* ZnO (space group Pm-3m): DFT (PBEsol) volume 9.2 Å³/atom [experiment: ZnO (P63mc): volume = 11.90 Å³/atom (293 K, diffraction)]
* Ti-Nb-Zn compound Ti3NbZn8 (space group P3m1): PET-OMat-S (machine-learned potential) incompressibility 106 GPa
* La-Pt-In-Ga compound LaPtIn4Ga2 (space group P4/mmm), biaxially strained by -3% in the (001) plane: r²SCAN-L N(E) within ~0.2 eV of E_F 0.257 states/eV per atom
* lithium orthovanadate (space group P2/c): sX-LDA calculated band-gap energy 3.74 eV [experiment: Li3VO4 (Pmn21): optical gap = 3.87 eV (single crystal, UV-visible transmission edge)]